DFT results

Crystal & Symmetry & System & experimental value & Theory & Remark & Result \\
\hline
AlB5N6 & Cm & sheet, 2 layers & - & HSE06@PBE & doubtful & VBM depth below vacuum 6.43 eV \\
cubic AlN & F-43m & (110) facet, 4.6 Å film & AlN (F-43m): smallest direct gap 5.93 eV (film, spectroscopic ellipsometry) & HSE06 & - & calculated direct gap Eg,dir 3.400 eV \\
Pb8TeSSe6 & P2/m & - & - & HSE06 & - & calculated E_gap 0.76 eV \\
Zr2Sn2Se5S3 & - & sheet & - & PBEsol & - & work function φ 6.06 eV \\
Ga3P2As & Imm2 & (010) surface, 5.8 Å film & - & HSE06@PBE & - & calculated E_gap 0.73 eV \\
Co3NiSi8 & I4/mmm & neutral nickel-on-cobalt antisite (Ni_Co) (site 1 of 2), 24-atom cell, from the pure elements & - & rev-vdW-DF2 & doubtful: it includes the strain energy of another functional's geometry & formation enthalpy 0.17 eV \\
SrTiTe3 & P63/mmc & - & - & r2SCAN & - & cell volume per atom 31.5 Å³/atom \\
LaPtGe & I41md & (110) facet, 7.6 Å film & - & PBE & - & work function φ 3.55 eV \\
Pb2HfTiO6 & R3m & - & - & mBJ & - & conduction-band effective mass 2.01 m_e \\
Ti3Se4 & P63/m & P substituting for Se (4-fold site), 1 in 16 & - & PET-OMat-S (machine-learned potential) & - & substitution energy 0.93 eV \\
Fe2CoPt2Ni3 & C2/m & - & - & MACE-MPA-0 (machine-learned potential) & - & bulk elastic modulus 210 GPa \\
ZnIn3Al6 & P1 & - & - & LDA & doubtful: it includes the strain energy of another functional's geometry & mixing energy relative to Zn2Al3 and In2Al3 in the C2/m structure 8.255 meV per atom \\
ordered PtGe0.5Si0.5 & Pmc21 & (010) facet, 18.3 Å film & - & PET-OMat-S (machine-learned potential) & - & γ_surf 1.49 J/m² \\
In2Ga3As2N3 & C2 & - & - & r2SCAN & doubtful & harmonic average of the effective mass of holes over crystal directions 0.085 m_e \\
Ba2GeSe2Te2 & P21/m & Bi substituting for Te (site 2 of 2), 1 in 8 & - & PBEsol & - & substitution energy 1.64 eV \\
BiSbSe3 & - & sheet & - & HSEsol & doubtful & VBM depth below vacuum 6.24 eV \\
CuPt-ordered Ga2PAs & R3m & (11-20) surface, 8.0 Å film & - & PBE0@PBE & - & VBM depth below vacuum 5.87 eV \\
BiSbTe3 & - & sheet & - & HSE06 & - & electron affinity 4.45 eV \\
WMoSe4 & P-6m2 & Cl substituting for Se (next to 3 Mo), under -1.6% of biaxial strain in the (0001) plane, 1 in 16 & - & PBE+D3(BJ) & doubtful & total spin magnetic moment of the cell 0.147 μB; largest on-site spin moment 0.039 μB \\
InGa3Te2Se2 & P3m1 & - & - & r2SCAN+D3(BJ) & - & unit-cell parameter a 3.985 angstrom; c lattice constant 16.67 angstrom \\
Zr3Ni3Sb4 & I-43d & Au substituting for Ni, 1 in 12 & - & r2SCAN & - & unit-cell parameter a 9.141 angstrom; mean dopant–neighbour distance over the 8 closest atoms 2.802 angstrom; change in average atomic volume 1.602 % \\
Sc2Ge2Se5 & P-3m1 & sheet, 1 layer & - & HSE06 & - & calculated E_gap 1.42 eV \\
CdSnS3 & R-3 & (11-20) facet, 13.2 Å film & - & PBEsol & - & electron affinity 5.55 eV \\
ordered Si0.75Ge0.25O2 & C2 & aluminum substitutional on silicon (Al_Si) (site 1 of 2), 1 in 12 & - & PBEsol & - & substitution energy 2.76 eV \\
ordered Ga0.8Al0.2Sb & Cm & - & Ga0.8Al0.2Sb (alloy, F-43m): band gap 0.94 eV (300 K, cast ingot, p-type 8.6e17 to 2.8e18 cm-3, optical) & LDA & - & calculated largest Eg near the Fermi energy 0.410 eV \\
TiW2NbSi4 & Pmm2 & neutral tungsten vacancy (V_W) (next to 6 Si, 4 Ti and 2 W), 32-atom cell, from the pure elements & - & r2SCAN & - & formation enthalpy 1.46 eV \\
ordered PtSe0.5Te1.5 & Cm & (010) facet, 8.0 Å film & - & PBEsol & - & calculated E_gap 0.00 eV \\
ordered PdTe0.5S1.5 & - & sheet & - & PBE & doubtful & electron affinity 4.07 eV \\
GeMg2Se3 & P-3m1 & (11-20) facet, 3.9 Å film & - & rev-vdW-DF2 & doubtful: it includes the strain energy of another functional's geometry & γ_surf 0.45 J/m² \\
CsCl-type CsI & Pm-3m & (110) facet, 12.7 Å film & - & PBE+D3(BJ) & doubtful: it includes the strain energy of another functional's geometry & γ_surf 0.20 J/m² \\
SiC2 & P-3m1 & (11-20) facet, 5.8 Å film & - & WC & doubtful: it includes the strain energy of another functional's geometry & γ_surf 1.72 J/m² \\
GaVC2 & R3m & (11-20) facet, 6.6 Å film & - & LDA & - & VBM depth below vacuum 4.57 eV \\